MACE-MPA-0 (machine-learned potential) predicts that Ba3ZrRu2O9 (space group P4/mmm) has a K0 of 156 GPa. rVV10 predicts that SnTe (space group Pnma) has a K0 of 24 GPa. Experimentally, SnTe (Fm-3m) has a bulk modulus of 37.8 GPa (isotropic average of measured elastic constants). PBEsol predicts that TiRb4Se4 (space group P-43m) has a K0 of 15 GPa. r2SCAN predicts that Si-III has a K0 of 92 GPa. When Si (Ia-3) is measured, the bulk modulus is 117 GPa (Si-III (bc8), pressure derivative fixed at 5, compression). PBE gives GaIn3N4 (space group P-43m) a K0 of 132 GPa. r2SCAN predicts that CsO3Cl (space group R3m) (cell parameters taken from RbO3Cl) has a K0 of 36 GPa. SevenNet-0 (machine-learned potential) gives Al2CuIrSc4 (space group R-3m) a K0 of 92 GPa. PET-OMAD-S (machine-learned potential) gives Y2Sc2GaN5 (space group I4/mmm) a K0 of 175 GPa. PET-OMat-S (machine-learned potential) predicts that InB6Sb7 (space group R3m) has a K0 of 65 GPa. PBE+D3(BJ) predicts that SnPbI6 (space group R3) has a K0 of 12 GPa. PET-OMat-S (machine-learned potential) gives PbZnS2 (space group R-3m) a K0 of 63 GPa. MACE-MPA-0+D3(BJ) (machine-learned potential) predicts that ZrGeO4 (space group Pmn21) has a K0 of 200 GPa. In experiments on ZrGeO4 (I41/a), the bulk modulus is 238 GPa (high-pressure angle-dispersive powder X-ray diffraction). SevenNet-l3i5 (machine-learned potential) predicts that WNbVSi6 (space group P2) has a K0 of 184 GPa. PET-OMat-S (machine-learned potential) predicts that Y4Se3 (space group R-3m) has a K0 of 65 GPa. PET-OMat-S (machine-learned potential) gives GaAlN2 (space group R3m) a K0 of 180 GPa. MACE-MPA-0 (machine-learned potential) gives Cr (space group Im-3m) a K0 of 202 GPa. Experiment gives Cr (Im-3m) a bulk modulus of 162.9 GPa (bcc, 300 K). MACE-MPA-0 (machine-learned potential) gives ZnV4C3 (space group P63/mmc) a K0 of 239 GPa. PET-OMAD-S (machine-learned potential) predicts that MoW2S9 (space group Cmmm) has a K0 of 74 GPa. PET-OMat-S (machine-learned potential) gives VCoPt2Si4 (space group Pm) a K0 of 166 GPa. PBEsol gives CoRu2Nb (space group P4/mmm) a K0 of 285 GPa. PBE predicts that ScSi3 (space group Pm-3m) has a K0 of 94 GPa. PET-OMat-S (machine-learned potential) gives Sn3CGe2 (space group P3m1) a K0 of 53 GPa. PET-OMat-S (machine-learned potential) gives Ga2NP (space group P-4m2) a K0 of 106 GPa. PET-OMat-S+D3(BJ) (machine-learned potential) predicts that Pb2NaCsBr6 (space group P4/mmm) has a K0 of 19 GPa.